First-principles data

| Compound | Symmetry | Case | measured | Functional | Remark | Result |
|---|---|---|---|---|---|---|
| orthorhombic Ta6W | Fmmm | - | - | EAM (force field) | - | bulk modulus 206 GPa |
| monoclinic AlGa3P4 | Cm | -1.5% biaxial strain in the (001) plane | - | HSE06@PBE | - | calculated smallest direct gap 2.139 eV |
| cubic CoFe7 | Im-3m | - | - | DFT (PBE) | - | atomic volume 11.6 Å^3/atom |
| Pt2Ge | P63/mmc | at 15 GPa | - | DFT (PBEsol) | - | length of lattice vector a 4.233 Å; c lattice constant 5.511 Å; mass density 17.98 g/cm^3; mean nearest-neighbor separation 2.548 Å; d_min(Ge–first shell) 2.444 Å; maximum first-shell Ge–neighbour separation r_max 2.444 Å |
| rhombohedral SnTiZn2O6 | R3 | on the lattice of Cd2TiSnO6 | - | DFT (PBEsol) | doubtful | reciprocal of the direction-averaged inverse hole effective mass 1.269 mₑ |
| monoclinic NbTaP4 | Cm | +1.2% uniaxial strain along [100] | - | AM05 | - | calculated energy gap 0.00 eV |
| PbF4 | - | two-dimensional (2D) nanosheet | - | PET-OMat-S (machine-learned potential) | without LO-TO splitting | top zone-centre optical mode 604 1/cm |
| Bi-IV | - | +1.5% biaxial strain in the (100) plane | unstrained Bi (R-3m): volume = 34.99 Å³/atom (4 K, diffraction) | PET-OMat-S (machine-learned potential) | - | atomic volume 32.7 Å^3/atom |
| beta-BiI | - | - | - | revPBE+D3 | - | reciprocal of the direction-averaged inverse hole effective mass 0.656 mₑ |
| hexagonal MoWS4 | P-6m2 | - | Mo0.5W0.5S2 (alloy, P63/mmc): smallest direct gap = 1.86 eV (300 K, A exciton transition energy, exciton binding not added) | DFT-LDA | - | calculated smallest direct gap 1.497 eV |
| Ga5P2As2Sb | I-4m2 | - | - | DFT (PBE) | doubtful: it includes the strain energy of another functional's geometry | formation energy from the elements -0.29 eV per atom |
| Cu3Au-type ZnPt3 | - | - | volume = 14.75 Å³/atom (diffraction) | PW91 | - | atomic volume 15.2 Å^3/atom |